Computed values

Crystal & Space group & Case & Method & Remark & Result & expt. \\
\hline
Ga₂NAs & #115 & [100]–[001] shear strain: +3.38% & DFT (PBEsol) & without LO-TO splitting & highest-frequency Γ mode without LO–TO splitting 455 1/cm & - \\
NbTi₄CrN₆ & #164 & -1% strain applied along the [0001] axis & DFT (PBEsol) & - & degree of spin polarisation around E_F 2.82 %; longitudinal stress in uniaxial tension (+) or compression (−) -3.706 GPa & - \\
MnGeO₄ & #65 & +2% (001) biaxial strain & DFT (PBE) & - & m_h* (harmonic average over directions) 1.614 mₑ; max. atomic spin moment m_s 2.601 Bohr magnetons; elastic strain energy 7.788 meV/atom; mean in-plane stress σ_∥ (positive = tensile) 6.616 GPa & - \\
Fe (iron) & #225 & - & DFT (LDA) & doubtful & volume 9.6 Å³ per atom & volume = 11.58 Å³/atom (diffraction) \\
Na2HCl & R-3m & -2.4% biaxial strain in the (0001) plane & DFT (r2SCAN) & - & volume 17.7 Å³ per atom & - \\
ZrHfP₂ICl & - & 2D form & HSE03 & - & theoretical minimum direct band gap 1.674 eV & - \\
NiFeB₂ & #119 & -1.2% (001) biaxial strain & PET-OMat-S (machine-learned potential) & - & elastic strain energy 2.909 meV/atom; mean in-plane stress σ_∥ (positive = tensile) -4.936 GPa & - \\
SiO₂ (silicon dioxide) & #182 & - & PBEsol+D3(BJ) & without LO-TO splitting & highest-frequency Γ mode without LO–TO splitting 1261 1/cm & SiO2 (P42/mnm): highest zone-centre phonon = 966.2 cm⁻¹ (Raman) \\
ZnSnO2 & P4mm & - & DFT (LDA) & - & volume 16.1 Å³ per atom & - \\
Ag₂Sb₈O₂₁ & #12 & - & DFT (r2SCAN) & - & density 7.081 g/cm3; average nearest-neighbor distance ⟨d_NN⟩ 2.013 Å; lattice parameter a 10.93 Å; b 6.506 Å; c lattice constant 10.22 Å; angle between the a and c axes of the conventional cell 99.93 degrees & - \\
TiS₂ (titanium(IV) sulfide) & - & 2D form, cell parameters taken from ZrS₂ & DFT (PBE) & - & lowest zone-center optical phonon frequency (negative if imaginary) -99.78 1/cm & - \\
YInScN₃ & #12 & - & DFT (LDA) & - & theoretical minimum direct band gap 0.960 eV & - \\